Computed values

When Ca2MnGeO5 [Cm] is calculated with PBE+U, the lattice parameter along the a axis is 12.60 Å, the lattice constant b is 7.182 Å, the unit-cell parameter c is 9.326 Å and the conventional unit-cell parameter β is 115.8 °.

We ran GGA-PBE on FeAg12Cd3 [Pmm2, orthorhombic] and found that its lattice parameter along the a axis is 4.830 Å, its lattice constant b is 11.88 Å and its unit-cell parameter c is 5.043 Å.

We ran GGA-PBEsol on L10 NiCu and found that its lattice parameter along the a axis is 2.467 Å, its unit-cell parameter c is 3.548 Å, its crystallographic density Dx is 9.404 g/cm³, its mean distance to the closest neighbouring atom is 2.467 Å and its shortest interatomic distance involving Ni is 2.467 Å.

When VMoS2Se2 [P-6m2] (+2.4% biaxial strain in the (0001) plane) is calculated with PBE+D3(BJ), the lattice parameter along the a axis is 3.284 Å, the unit-cell parameter c is 12.15 Å, the crystallographic density Dx is 5.401 g/cm³, the mean distance to the closest neighbouring atom is 2.455 Å, the shortest bond length from Se to its first coordination sphere is 2.479 Å and the first-shell Se bond distance (max.) is 2.479 Å.

When Ba2Hf2Se3Te3 [P-6m2, hexagonal] (at 2 GPa) is calculated with GGA-PBE, the lattice parameter along the a axis is 7.417 Å, the unit-cell parameter c is 6.412 Å, the crystallographic density Dx is 6.803 g/cm³ and the mean distance to the closest neighbouring atom is 2.934 Å.

When NbTaMo2 [Fm-3m, cubic] is calculated with GGA-PBEsol, the lattice parameter along the a axis is 6.385 Å, the crystallographic density Dx is 11.88 g/cm³, the mean distance to the closest neighbouring atom is 2.765 Å, the shortest bond length from Ta to its first coordination sphere is 2.765 Å and the first-shell Ta bond distance (max.) is 2.765 Å.

When kesterite-type MgCu2SnS4 (uniaxial [001] strain of +1.5%) is calculated with GGA-PBEsol, the lattice parameter along the a axis is 5.397 Å, the unit-cell parameter c is 11.18 Å, the crystallographic density Dx is 4.062 g/cm³, the mean distance to the closest neighbouring atom is 2.328 Å, the shortest bond length from Sn to its first coordination sphere is 2.443 Å and the first-shell Sn bond distance (max.) is 2.443 Å.

When Au2AgIn2 [P3m1, trigonal] (at 6 GPa) is calculated with PBE+D3(BJ), the lattice parameter along the a axis is 2.988 Å, the unit-cell parameter c is 24.42 Å, the crystallographic density Dx is 12.86 g/cm³, the mean distance to the closest neighbouring atom is 2.902 Å, the shortest bond length from Au to its first coordination sphere is 2.817 Å and the first-shell Au bond distance (max.) is 2.998 Å.

When Sn3S2Se4 [C2/m, monoclinic] (C2/m chemical order, 56% hetero-pairs) is calculated with PBE+D3(BJ), the lattice parameter along the a axis is 19.62 Å, the lattice constant b is 3.788 Å, the unit-cell parameter c is 5.955 Å, the crystallographic density Dx is 5.524 g/cm³, the mean distance to the closest neighbouring atom is 2.653 Å and the conventional unit-cell parameter β is 90.00 °.

When 2H-AgAlO2 is calculated with GGA-PBEsol, the lattice parameter along the a axis is 2.882 Å, the unit-cell parameter c is 12.18 Å, the crystallographic density Dx is 6.324 g/cm³, the mean distance to the closest neighbouring atom is 1.962 Å, the shortest bond length from Al to its first coordination sphere is 1.920 Å and the first-shell Al bond distance (max.) is 1.920 Å. When it is measured, a = 2.896, c = 12.219 Å (diffraction).

When EuCo4C [P6/mmm, hexagonal] is calculated with PBE+U, the lattice parameter along the a axis is 5.141 Å and the unit-cell parameter c is 6.598 Å.

We ran GGA-PBE on CaCO3 [Pnma, orthorhombic] and found that its lattice parameter along the a axis is 6.668 Å, its lattice constant b is 8.522 Å, its unit-cell parameter c is 4.543 Å, its crystallographic density Dx is 2.575 g/cm³ and its mean distance to the closest neighbouring atom is 1.515 Å. In experiments on it, a = 4.96, b = 7.964, c = 5.742 Å (aragonite, single crystal, 300 K, Pmcn setting, single-crystal XRD, on the paper's own axes) and the density is 2.931 g/cm³ (aragonite).

When ZnBi2SnO6 [R3, rhombohedral] (uniaxial [11-20] strain of +0.5%) is calculated with GGA-PBEsol, the lattice parameter along the a axis is 5.704 Å, the unit-cell parameter c is 14.20 Å, the crystallographic density Dx is 8.654 g/cm³, the mean distance to the closest neighbouring atom is 2.092 Å, the shortest bond length from O to its first coordination sphere is 2.032 Å and the first-shell O bond distance (max.) is 2.492 Å.

When LaTiO2S [P4/mmm, tetragonal] (at 2 GPa) is calculated with GGA-PBE, the lattice parameter along the a axis is 3.987 Å, the unit-cell parameter c is 4.755 Å, the crystallographic density Dx is 5.511 g/cm³, the mean distance to the closest neighbouring atom is 2.235 Å, the shortest bond length from La to its first coordination sphere is 2.819 Å and the first-shell La bond distance (max.) is 3.102 Å.

We ran LDA on Ag2CuSn [P2_1/m, monoclinic] and found that its lattice parameter along the a axis is 4.838 Å, its lattice constant b is 4.488 Å, its unit-cell parameter c is 5.983 Å, its crystallographic density Dx is 10.18 g/cm³, its mean distance to the closest neighbouring atom is 2.708 Å and its conventional unit-cell parameter β is 90.46 °.

When Pb4Zn2SeTe5 [Pm] is calculated with GGA-PBE, the lattice parameter along the a axis is 7.780 Å, the lattice constant b is 4.461 Å, the unit-cell parameter c is 12.33 Å, the crystallographic density Dx is 6.706 g/cm³, the mean distance to the closest neighbouring atom is 2.849 Å and the conventional unit-cell parameter β is 104.0 °.

We ran r²SCAN on ZrTi3Si3Ge [Pm, monoclinic] ((001) biaxial strain, ε = +1.2%) and found that its lattice parameter along the a axis is 5.184 Å, its lattice constant b is 3.700 Å, its unit-cell parameter c is 7.172 Å, its crystallographic density Dx is 5.068 g/cm³, its mean distance to the closest neighbouring atom is 2.539 Å and its shortest bond length from Ti to its first coordination sphere is 2.567 Å.

We ran GGA-PBEsol on Ti2PdZn [P4/mmm, tetragonal] ((001) biaxial strain, ε = +1%) and found that its lattice parameter along the a axis is 3.231 Å, its unit-cell parameter c is 5.812 Å, its crystallographic density Dx is 7.322 g/cm³, its mean distance to the closest neighbouring atom is 2.704 Å, its shortest bond length from Zn to its first coordination sphere is 2.700 Å and its first-shell Zn bond distance (max.) is 3.231 Å.

We ran GGA-PBEsol on CuSbF4 [Cmmm] (at 12 GPa) and found that its lattice parameter along the a axis is 6.580 Å, its unit-cell parameter c is 3.732 Å, its crystallographic density Dx is 5.609 g/cm³, its mean distance to the closest neighbouring atom is 2.002 Å, its first-shell Cu bond distance (max.) is 2.220 Å and its ΔV/V0 is -12.52 %.

When In4Ga2As3Sb3 [C2, monoclinic] (uniaxial [001] strain of -1.2%) is calculated with r²SCAN, the lattice parameter along the a axis is 18.55 Å, the lattice constant b is 6.233 Å, the unit-cell parameter c is 6.109 Å, the crystallographic density Dx is 5.590 g/cm³, the mean distance to the closest neighbouring atom is 2.583 Å and the shortest bond length from Ga to its first coordination sphere is 2.484 Å.

When MgZnO2 [Cm, monoclinic] (uniaxial [100] strain of +0.75%) is calculated with GGA-PBE, the lattice parameter along the a axis is 11.96 Å, the lattice constant b is 3.296 Å, the unit-cell parameter c is 5.676 Å, the crystallographic density Dx is 4.106 g/cm³, the mean distance to the closest neighbouring atom is 1.990 Å and the shortest bond length from O to its first coordination sphere is 1.982 Å.

We ran PBE+U on Na2CoSn2O6 [Fdd2, orthorhombic] and found that its lattice parameter along the a axis is 7.837 Å, its lattice constant b is 22.45 Å and its unit-cell parameter c is 8.396 Å.

When Pb8S2Se3Te3 [Pmm2, orthorhombic] (uniaxial [001] strain of +2%) is calculated with GGA-PBE, the lattice parameter along the a axis is 4.439 Å, the lattice constant b is 8.877 Å, the unit-cell parameter c is 13.18 Å, the crystallographic density Dx is 7.487 g/cm³, the mean distance to the closest neighbouring atom is 2.966 Å and the shortest bond length from Te to its first coordination sphere is 3.092 Å.

We ran GGA-PBE on PrLa3Co8P8 [P4/mmm, tetragonal] and found that its lattice parameter along the a axis is 3.770 Å and its unit-cell parameter c is 22.37 Å.